Q: What does HSEsol give for Ca₂Cd₂TeSe₃ (space group C2)?
A: The computed band-gap energy is 2.66 eV.

Q: What does PBE0 give for zinc telluride?
A: The computed band-gap energy is 2.78 eV.
As measured, it has a band gap of 2.26 eV (cubic, 300 K).

Q: What does DFT-HSE06 give for dolomite-type MgCd(CO₃)₂ (space group R3̄)?
A: The computed band-gap energy is 5.79 eV.

Task: estimate the DFT-r2SCAN result for Sc2S (space group Pnma).
Answer: computed band-gap energy 0.00 eV

Task: estimate the rev-vdW-DF2 result for NbSe5 (space group Cmcm).
Answer: computed band-gap energy 0.00 eV

Q: What does DFT-HSE06 give for Sb2TeI (space group R-3m)?
A: The computed band-gap energy is 0.50 eV.

Q: What does GW (G0W0@r2SCAN) give for aluminum nitride?
A: The computed band-gap energy is 6.37 eV.
When AlN (P63mc) is measured, the band gap is 6.2 eV (wurtzite, 298 K).

Q: What does DFT-r2SCAN give for MgAgIn₁₄ (space group P4/mmm)?
A: The computed band-gap energy is 0.00 eV.

Task: estimate the r2SCANh result for KNa₂GaO₃ (space group Pnma).
Answer: computed band-gap energy 4.18 eV

Task: estimate the r2SCAN+U result for monoclinic Gd₂MoO₆.
Answer: computed band-gap energy 2.49 eV
In the lab, it shows a band gap of 3.28 eV (powder, absorption edge from reflection spectrum).

Q: What does DFT-HSE06 give for CdAl₄As₄S (space group P1)?
A: The computed band-gap energy is 2.46 eV.

Q: What does DFT-r2SCAN give for ScTi₂Cu₄ (space group I4/mmm)?
A: The computed band-gap energy is 0.00 eV.

Q: What does DFT-HSE06 give for Cu₂Al₂TeSe₃ (space group C2)?
A: The computed band-gap energy is 2.09 eV.

Task: estimate the DFT-r2SCAN result for Nb2VCo3 (space group P63/mmc).
Answer: computed band-gap energy 0.00 eV

Task: estimate the DFT-HSE06 result for TlSc₃N₂ (space group P6₃/mmc).
Answer: computed band-gap energy 0.00 eV

Q: What does r2SCANh give for CuTaO₃ (space group C2/m)?
A: The computed band-gap energy is 2.60 eV.
Experiment gives CuTaO3 (R-3c) a band gap of 2.23 eV (powder, diffuse reflectance).